DFT results

Compound; Symmetry; Case; Theory; Remark; Result; experiment
Mo3VS6Se2; P-6m2; Bi substituting for Mo (site 2 of 2), 1 in 9; r²SCAN; doubtful: the moment doesn't fit the electron count, so bands are partly filled on this k-mesh; "total spin moment m_s of the cell 3.392 Bohr magnetons; largest on-site spin moment 1.078 Bohr magnetons"; -
Sc₂Zr₂BiAs; I4mm, tetragonal; Pb substituting for Bi (Pb_Bi), 1/5 substitution; HSE06; -; electronic density of states near the Fermi level (within about 0.4 eV) 0.721 states/eV per atom; -
Zr₃AlN; Cmcm, orthorhombic; -; HSE06; -; electronic density of states near the Fermi level (within about 0.4 eV) 0.421 states/eV per atom; -
InAlO3; Cmc21; -; rev-vdW-DF2; -; "harmonic mean of the directional hole effective masses 1.794 m_e; median optical transition energy 8.880 eV"; -
Rb₂PdN₂O₄Cl₂; Cmce, orthorhombic; -; PBEsol; -; "calculated widest gap in the density of states around E_F 1.749 eV; calculated E_gap (HOMO-LUMO) 1.749 eV"; -
Ba2Mg3Si4; P-1; -; PBEsol; -; electronic density of states near the Fermi level (within about 0.4 eV) 0.301 states/eV per atom; -
magnesium oxide (MgO); -; Na substituting for Mg (Na_Mg), 1/16 substitution; MACE-MPA-0+D3(BJ) (machine-learned potential); -; substitution energy 3.92 eV; -
RbLiHgF₆ (112̄0) surface; P312, trigonal; d_slab = 10.8 Å; HSE06; -; valence band maximum below the vacuum level 8.79 eV; -
IrGaAl4; I41/amd; -; OFR2; doubtful: it includes the strain energy of another functional's geometry; formation energy from the elements -0.46 eV per atom; -
YScNi₂Zn (100) surface; Imm2, orthorhombic; d_slab = 10.3 Å; PBEsol; -; work function 3.71 eV; -
K2ScBiTe4; P2/m; Sn substituting for Bi, 1 in 4; mBEEF; -; largest on-site spin moment 0.169 Bohr magnetons; -
SnGeSeTe; Pm, monoclinic; two-dimensional crystal, 1 ML; rev-vdW-DF2; -; cleavage energy 0.52 J m-2; -
V₅InC₂; Immm, orthorhombic; -; r²SCAN+D3(BJ); -; atomic volume 11.8 Å³/atom; -
Zr₁₀In₃Bi₃; P6̄2m, hexagonal; neutral Zr monovacancy (V_Zr) (8-fold site), 32 atoms per supercell; r²SCAN+SOC; -; electronic density of states near the Fermi level (within about 0.4 eV) 0.684 states/eV per atom; -
Au5Cu; P4/mmm; (110) surface, 8.1 Å film; PBEsol; -; electronic density of states near the Fermi level (within about 0.2 eV) 0.320 states/eV per atom; -
TiGe; Cmcm, orthorhombic; -; PBEsol; -; calculated VBM–CBM gap 0.00 eV; -
Ti₂V₃Fe; R3̄m, rhombohedral; Mn substituting for Ti (Mn_Ti), 1/8 substitution; r²SCAN+rVV10; -; "electronic density of states near the Fermi level (within about 0.4 eV) 0.837 states/eV per atom; near-E_F spin polarization 21.11 %; largest on-site spin moment 3.431 Bohr magnetons"; -
Co5Pd; P-3m1; (10-10) surface, 8.8 Å film; LDA; -; work function 4.75 eV; -
perovskite bismuth indate; Pna2₁, orthorhombic; -; MACE-MPA-0 (machine-learned potential); -; atomic volume 14.6 Å³/atom; volume = 13.99 Å³/atom (diffraction)
Nb₂Se₃; P3m1, trigonal; two-dimensional crystal, 3-layer; r²SCAN+D3(BJ); -; "average nearest-neighbor distance 2.592 Å; vertical distance between the top and bottom atoms 26.56 Å; mean interlayer distance 9.871 Å"; -
MgHgS2; P1; Zn substituting for Mg (site 1 of 2), 1 in 8; r²SCAN+SOC; doubtful: it includes the strain energy of another functional's geometry; substitution energy 1.39 eV; -
ZrTi3Sb2P2; P3m1; neutral P vacancy (next to 6 Ti), 32-atom cell, from the pure elements; PET-MAD-S 1.6 (machine-learned potential); -; E_form 4.52 eV; -
In₃GaPAs₃; P1, triclinic; neutral As monovacancy (V_As) (next to 4 In), 32-atom supercell, referenced to the pure elements; LDA; doubtful: it includes the strain energy of another functional's geometry; E_form 2.45 eV; -
yttrium tetraboride (YB₄); P4/mbm, tetragonal; La substituting for Y (La_Y), 1/8 substitution; HSE06; -; electronic density of states near the Fermi level (within about 0.4 eV) 0.097 states/eV per atom; -
In₅Ga₃TeSe₇; Pm, monoclinic; neutral antisite Ga on the Se sublattice (Ga_Se) (site 4 of 7), 32-atom supercell, referenced to the pure elements; LDA; doubtful: it includes the strain energy of another functional's geometry; E_form 2.72 eV; -
BaCaSn₂O₆; Pmn2₁, orthorhombic; neutral O monovacancy (V_O) (site 2 of 4), 40-atom supercell, referenced to the pure elements; r²SCAN+rVV10; -; E_form 4.82 eV; -
Ca₅Sn₃H; Fmmm, orthorhombic; Pb substituting for Ca (Pb_Ca) (4-fold site), 1/20 substitution; HSE06; -; electronic density of states near the Fermi level (within about 0.4 eV) 0.315 states/eV per atom; -
Mn₂Fe₂PdNi₃ (110) surface; P4/mmm, tetragonal; d_slab = 3.7 Å; PBEsol+DMFT; -; "largest long-lived d-shell local moment in the paramagnetic state 3.851 Bohr magnetons; highest instantaneous on-site magnetic moment of the d electrons 3.944 Bohr magnetons"; -
ZrP2O6F2; P-3m1; sheet, 3 layers; r²SCAN+D3(BJ)-ATM; -; valence band maximum below the vacuum level 8.31 eV; -
Mg₆CdZnO₈; C2/m, monoclinic; neutral F at an interstitial site (Fᵢ), 32-atom supercell, referenced to the pure elements; LDA; doubtful: it includes the strain energy of another functional's geometry; E_form 0.05 eV; -
Mn₂AuC (112̄0) surface; R3̄m, rhombohedral; d_slab = 8.6 Å; HSE03; doubtful: it includes the strain energy of another functional's geometry; surface energy γ 1.64 J m-2; -
MoIr; -; thin (110)-oriented layer, ≈10-Å-thick layer, film plane {100} in the underlying cubic frame, outermost Ir exchanged for Cu; HSEsol; -; electronic density of states near the Fermi level (within about 0.2 eV) 0.608 states/eV per atom; -